Simulation summary

When L12 VPt<sub>3</sub> (at 6 GPa) is calculated with PBEsol, the lattice parameter a is 3.842 Å, the mass density is 18.63 g/cm3, the average nearest-neighbor distance is 2.717 Å, the smallest first-neighbour distance of vanadium is 2.717 Å, the maximum first-shell V–neighbour separation r<sub>max</sub> is 2.717 Å and the volume strain ε<sub>V</sub> is -2.044 %. Measurements on VPt3 (Pm-3m) at ambient pressure find a = 3.87 Å (diffraction).